Task: estimate the hybrid DFT (HSE06) result for Y3CuSnSe7 (P63) (on the lattice of La3CuSnSe7).
Answer: calculated Eg^dir 2.296 eV

Q: What does N12-SX give for Ca3SnF2 (No. 63)?
A: The calculated Eg^dir is 1.335 eV.

Q: What does hybrid DFT (HSE06) give for In2Ga5P5Sb2 (No. 160) (at 1.5 GPa)?
A: The calculated Eg^dir is 0.449 eV.

Q: What does evGW0@r2SCAN give for CTe2 (No. 60)?
A: The calculated Eg^dir is 2.488 eV.

Task: estimate the hybrid DFT (HSE06) result for Mg2HgS2Te (I-4m2).
Answer: calculated Eg^dir 1.962 eV

Q: What does QSGW give for InGaPSb (No. 156)?
A: The calculated Eg^dir is 0.817 eV.

Q: What does hybrid DFT (HSE06) give for Pb4SrTe5 (R-3m) (+1.6% biaxial strain in the (0001) plane)?
A: The calculated Eg^dir is 1.464 eV.

Q: What does DFT-PBEsol give for InAl2P3 (No. 44) (on the lattice of InAl2As3)?
A: The calculated Eg^dir is 1.364 eV.

Q: What does HSE06+D3(BJ) give for SnPt2S2Se4 (P-3m1)?
A: The calculated Eg^dir is 1.420 eV.

Q: What does LC-ωPBE give for CuZnHgBSe4 (No. 82) (+1% uniaxial strain along [100], other dimensions held)?
A: The calculated Eg^dir is 5.749 eV.

Q: What does HSEsol give for SnSe2 (No. 166)?
A: The calculated Eg^dir is 1.164 eV.
Experimentally, SnSe2 (CdI2 type (C6), P-3m1) has a smallest direct gap of 1.62 eV (direct transition, optical absorption).

Task: estimate the HSEsol result for SiGeO4 (I-4) (+3.6% shear strain between [100] and [001]).
Answer: calculated Eg^dir 6.767 eV

Q: What does evGW@r2SCAN give for MgCd2Zn3S6 (P3m1) (+2% biaxial strain in the (11-20) plane, other dimensions held)?
A: The calculated Eg^dir is 2.889 eV.

Task: estimate the hybrid DFT (HSE06) result for SiO2 (No. 141) (started as anatase).
Answer: calculated Eg^dir 9.177 eV
In the lab, SiO2 (P42/mnm) shows an optical gap of 8.75 eV (single crystal, 290 K, optical absorption threshold).

Q: What does hybrid DFT (HSE06) give for Cs2Mg2Zn6As3P3 (No. 42) (Fmm2 order with 57% unlike pairs)?
A: The calculated Eg^dir is 1.065 eV and the ΔE relative to the C2 ordered structure (73% unlike pairs) is -4.789 meV/atom.

Task: estimate the M08-HX result for Na2SiSe3 (No. 36) (-0.5% biaxial strain in the (001) plane).
Answer: calculated Eg^dir 5.377 eV

Task: estimate the hybrid DFT (HSE06) result for Al7NP3As3 (R3m) (on the lattice of Ga7NP3As3).
Answer: calculated Eg^dir 0.878 eV

Q: What does r2SCAN+D3(BJ) give for C5H5ClIAs (No. 11) (at 1 GPa)?
A: The calculated Eg^dir is 2.611 eV.

Task: estimate the r2SCAN+rVV10 result for ordered Mo0.25W0.75S2 (No. 44) (-0.5% uniaxial strain along [100]).
Answer: calculated Eg^dir 1.716 eV
Experiment gives Mo0.25W0.75S2 (alloy, P63/mmc) a band gap of 2.27 eV (1 layer, 300 K, scanning tunnelling spectroscopy).

Task: estimate the DSH result for C12H14N4O6Zn (No. 2) (at 0.5 GPa).
Answer: calculated Eg^dir 6.146 eV

Task: estimate the GW (G0W0 from HSE06) result for NaLiV2Se3S (No. 12) (+3% biaxial strain in the (001) plane).
Answer: calculated Eg^dir 1.059 eV

Q: What does hybrid DFT (HSE06) give for In4GaB2P7 (No. 44) (on the lattice of In4GaB2As7)?
A: The calculated Eg^dir is 1.017 eV.

Task: estimate the GW (G0W0 from r2SCAN) result for wurtz-kesterite Cu2ZnSiS4 (-4.5% biaxial strain in the (001) plane).
Answer: calculated Eg^dir 2.565 eV
As measured, unstrained Cu2ZnSiS4 (wurtz-stannite, Pmn21) has a smallest direct gap of 3.48 eV (single crystal, E parallel to c, extrapolated to 0 K, piezoreflectance).

Q: What does DFT (r2SCAN) give for Rb3SbBr6 (Fm-3m)?
A: The calculated Eg^dir is 3.159 eV.